Computed values

HfNbSe4 (space group P2/m, monoclinic) / PBE+D3(BJ) / cell parameter a 6.050 angstrom / length of lattice vector b 3.553 angstrom / c-axis lattice parameter 6.180 angstrom / theoretical density 7.341 g/cc / mean nearest-neighbour (NN) spacing 2.616 angstrom / β (conventional cell) 90.07 deg
1T-TiSe2 (space group P-3m1) / PBE+D3(BJ) / average volume per atom 20.5 Å³ per atom [lab value: volume = 21.80 Å³/atom (diffraction)]
scandium aluminate (space group C2/m, monoclinic) / GGA-PBE / average volume per atom 10.7 Å³ per atom [lab value: ScAlO3 (Pnma): volume = 9.30 Å³/atom (diffraction)]
Ni3Pd, (111)-oriented film, thickness ~8 Å, Cu replacing the outermost Ni atoms / GGA-PBEsol / DOS within ~0.2 eV of EF 1.271 states/eV per atom / near-EF spin polarization -70.40 % / maximum local spin moment 0.645 μ_B
ZnCuAl4O8 (space group F-43m, cubic) / SevenNet-0 (machine-learned potential) / formation energy from the elements -2.48 eV/atom
ordered Hf0.5Zr0.5O2 (space group P2_1, monoclinic) / AM05 / formation energy from the elements -3.55 eV/atom
tin monoxide (space group Pmn2_1, orthorhombic), 2D sheet, 4L / rVV10 / theoretical band-gap energy 1.65 eV [lab value: SnO (P4/nmm): optical gap = 4.2 eV (nanostructure, 1 layer, electron energy-loss onset)]
GeSSe (space group P3m1), sheet, 1 layer / LDA / cleaving energy 0.21 J m⁻²
orthorhombic PtSi (space group Pnma) / PET-OMAD-S (machine-learned potential) / average volume per atom 14.9 Å³ per atom [lab value: volume = 14.95 Å³/atom (diffraction)]
InGaTe5 (space group I-4, tetragonal) / GGA-PBEsol / cell parameter a 7.906 angstrom / c-axis lattice parameter 7.051 angstrom / theoretical density 6.198 g/cc / mean nearest-neighbour (NN) spacing 2.736 angstrom / minimum interatomic distance 2.667 angstrom
CSi3 (space group R3m), (11-20) surface, 10.0 Å film / GGA-PBEsol / surface energy per unit area 0.97 J m⁻²
Cd2I3Cl (space group R-3m), neutral Cl-on-I antisite, 24-atom cell, from the pure elements / PBE+D3(BJ) / formation energy -0.44 eV
VF2 (space group P42/mnm), (001) surface, 8.2 Å film / SevenNet-l3i5 (machine-learned potential) / surface energy per unit area 1.03 J m⁻²
orthorhombic MgSiN2 (space group Pna21), (100) surface, 5.3 Å film / GGA-PBEsol / mean nearest-neighbour (NN) spacing 1.745 angstrom / distance between the top and bottom atomic planes of the slab 3.509 angstrom / minimum interatomic distance 1.652 angstrom
tantalum pentoxide (space group Pmmn, orthorhombic), N_O defect (site 3 of 3), dopant: N, 5% / GGA-PBEsol / cell parameter a 3.839 angstrom / length of lattice vector b 13.09 angstrom / c-axis lattice parameter 3.872 angstrom / average of the 2 shortest interatomic distances from the doping site 1.937 angstrom / relative variation of the volume per atom 0.549 %
ordered Ga0.8Al0.2As (space group Cm, monoclinic), (010) facet, 4.1 Å slab / PBE0@PBE / ionisation energy 6.08 eV
ordered InSe0.5S0.5 (space group R3m, rhombohedral), 2D sheet, 1L / LDA / cleaving energy 0.25 J m⁻²
In2AlSb3 (space group P3m1, trigonal), (11-20) facet, 9.1 Å slab / GGA-PBEsol / ionisation energy 4.70 eV
GaAl2Sb3 (space group I-4m2, tetragonal), Si_Sb defect (next to 4 Al), site fraction 1/15 / SevenNet-0+D3(BJ) (machine-learned potential) / energy of substitution 0.68 eV
TiNbCN (space group R3m), (11-20) surface, 9.2 Å film / GGA-PBEsol / surface energy per unit area 3.07 J m⁻²
MoSiC2 (space group P3m1), neutral Mo vacancy (site 1 of 2), 32-atom cell, from the pure elements / rev-vdW-DF2 (remark: doubtful: it includes the strain energy of another functional's geometry) / formation energy 3.39 eV
Si4CGe3 (space group Amm2, orthorhombic), V_Si (q = 0) defect (next to 1 C), supercell size: 32 atoms / GGA-PBEsol / DOS within ~0.4 eV of EF 0.204 states/eV per atom
As15Te (space group C2/m, monoclinic), closely spaced dopants / GGA-PBEsol / theoretical energy of the lowest unoccupied state relative to the highest occupied state 0.000 eV
PdPtGeSi (space group Pmn2_1, orthorhombic), (100) facet, 7.1 Å slab / rev-vdW-DF2 / DOS within ~0.2 eV of EF 0.395 states/eV per atom